Simulation summary

compound; symmetry; case; functional; remark; computed band gap Eg [eV]; measured
orthorhombic Al2B2N3P; Pmm2; at p = 2 GPa; HSE06@PBE; -; 2.18; -
tetragonal BClN2Na4; P4/mmm; same cell size and shape as Cu4BN2Cl; GGA-PBE; -; 0.38; -
rhombohedral AlCuHfO6Ti; R3; -; PBE0; -; 3.14; -
orthorhombic GeSSeSn; Pmc21; -; PBE0@PBE; -; 1.67; -
orthorhombic NiRuSi2; Pmn21; -; r2SCAN+rVV10; doubtful: the gap is so narrow that the bands may be crossed or inverted; 0.07; -
CaSnO3; Pm-3m; on the lattice of SrSnO3; PBEsol0; -; 3.26; unstrained CaSnO3 (Pnma): band gap = 4.4 eV (powder, diffuse reflectance)
NaLiS2; P63/mmc; +3% biaxial strain in the (0001) plane, other dimensions held; RPBE; -; 1.13; -
rhombohedral In3O6Sc; R3; -; DFT-LDA; -; 1.85; -
monoclinic NbO4W; P21/c; at p = 4 GPa; HSEsol; -; 0.00; -
Cs2GeCl3I3; R3m; +1.5% uniaxial strain along [0001], other dimensions held; r2SCAN meta-GGA; -; 0.50; -
hexagonal Bi2Ge2Te5; -; under biaxial strain of -1.5% in the (0001) plane, other dimensions fixed; DFT-LDA; -; 0.17; -
LiLaO2; R-3m; -; GGA-PBEsol; -; 3.98; -
Mo2Se3Te; -; sheet; HSE06@PBE; -; 1.79; -
tetragonal CCr2Fe2; P4/mmm; +2% [001] uniaxial strain, lateral dimensions fixed; DFT-LDA; doubtful; 0.00; -
W2SeTe3; P3m1; -1.6% biaxial strain in the (0001) plane; HSE06@PBE; -; 1.05; -
trigonal SiSn3; P3m1; under biaxial strain of -3% in the (0001) plane, other dimensions fixed; SCAN; -; 0.00; -
rutile F2Fe; -; uniaxially strained by -1% along [100]; r2SCAN0; -; 4.67; -
orthorhombic O4TiZr; Cmmm; (001)-plane biaxial strain: +3.6%; mBJ; -; 2.87; unstrained O4TiZr (alloy, Pbcn): band gap = 3.65 eV (diffuse reflectance at room temperature)
Pt5Ni3; Cmm2; -1% biaxial strain in the (100) plane; GGA-PBE; -; 0.00; -
Pb2ZrTiO6; Pmm2; -1.5% biaxial strain in the (001) plane; SCAN; -; 2.69; -
MoSSe; P-6m2; -2.25% biaxial strain in the (0001) plane, other dimensions held; PBE+D3(BJ); -; 0.75; MoSSe (P3m1): optical gap = 1.78 eV (film, 1 layer, 0 K, photoluminescence of the neutral exciton)
PrAuPb; P63/mmc; -; GGA-PBE; -; 0.00; -
cotunnite-type SrH2; Pnma; -; HSE06@PBE; -; 4.20; -
rhombohedral I3Li2; R-3c; at p = 8 GPa; SCAN; -; 0.00; -
InAlPSb; Pmm2; +1.5% biaxial strain in the (010) plane; GGA-PBE; -; 0.23; -
tetragonal BaCaO6Ti2; P4mm; same cell size and shape as BaSrTi2O6; SCAN; -; 2.12; -
orthorhombic I2Sr; Pnma; uniaxially strained by +0.75% along [100]; HSE06@PBE; -; 4.70; -
orthorhombic O4TaV; Cmmm; at p = 20 GPa; AM05; -; 0.00; -
rhombohedral AlGa2InO6; R3; -; HSE06@PBE; -; 4.32; -
orthorhombic STe2Zn3; C222; under biaxial strain of +2.4% in the (001) plane, other dimensions fixed; HSE06@PBE; -; 1.86; -
WSeO6; P4/mmm; at 3 GPa; GGA-PBEsol; -; 0.00; -
Sn3GeS8; -; sheet, +3% uniaxial strain along a shortest lattice vector, other dimensions held; GGA-PBEsol; -; 1.09; -